Calculations on KZnP [P-6m2, hexagonal] with PET-MAD-S 1.6 (machine-learned potential) yield a compression modulus of 44 GPa.

With DFT (r2SCAN), we obtain for Pb7SnS6Se2 [C2/m, monoclinic] a computed min. direct gap of 0.515 eV.

Calculations on C2H6Zn [P21/c] with r²SCAN+D3(BJ) yield a cell volume per atom of 9 Å3/atom. As measured, C2H6Zn (P21/c) has a volume of 10.61 Å³/atom (150 K, diffraction).

With DFT-PBEsol, we obtain for In4N2PAs [Cm, monoclinic] a formation enthalpy of 0.1 eV per atom.

With MGGAC, we obtain for AtIBr2 [Cmc21, orthorhombic] a directional harmonic mean hole mass ⟨1/mh*⟩⁻¹ of 1.613 m0.

With PET-MAD-S 1.6+D3(BJ) (machine-learned potential), we obtain for C7H6N4Te3 [P-1, triclinic] a formation enthalpy of 0.2 eV per atom.

Calculations on WAlO4 [Cmmm] with DFT (r2SCAN) yield a density of states within about 0.4 eV of the Fermi energy of 0.131 states/eV per atom and an energy difference ΔE with respect to the P21/c ordered configuration of -98.65 meV atom⁻¹.

Calculations on TiCo [Pnma, orthorhombic] with DFT-PBEsol yield a cell volume per atom of 13 Å3/atom.

With optB86b-vdW, we obtain for Co2B [I4/mcm, tetragonal] (+0.5% uniaxial strain along [110]) a net magnetization of 0.6 μ_B/atom. In the lab, unstrained Co2B (Al2Cu type, I4/mcm) shows a saturation moment per atom of 0.507 μB (bulk magnetic measurements).

With r²SCAN+D3(BJ), we obtain for C10H4Br2N4S4 [P21/c, monoclinic] (at 1 GPa) an electron band mass of 1.61 m0.

Calculations on Ba2Ca2Zn2AsPBi2 [Cm, monoclinic] with DFT (r2SCAN) yield a cell volume per atom of 30 Å3/atom.

Calculations on Ca2Ir4InSi3 [P-4m2, tetragonal] with DFT-PBEsol (remark: without LO-TO splitting) yield a highest optical phonon frequency at Γ of 460 1/cm.

Calculations on Mg2PbSe2Te [Cmc21] with PET-MAD-S 1.6 (machine-learned potential) (remark: doubtful: it relaxed to a cell whose proportions differ from the given one's by over 8%) yield a compression modulus of 31 GPa.

Calculations on RuCuCo2Al4 [I4/mmm, tetragonal] with BLYP yield a cell volume per atom of 13 Å3/atom.

Calculations on BaZn2As2 [P-3m1, trigonal] (-2% biaxial strain in the (0001) plane) with r²SCAN-L yield a threshold energy for strong absorption (10 per micrometer) of 1.585 eV, a spectral reflectance at 589 nm of 40.33 %, a refractive index at 589 nm of 3.938, an extinction coefficient κ (λ = 589 nm) of 1.420, a refractive index at 193 nm of 1.078 and an extinction coefficient κ (λ = 193 nm) of 2.239.

Calculations on BaSrLiRuO6 [F-43m, cubic] with hybrid DFT (HSE06) yield a compression modulus of 98 GPa.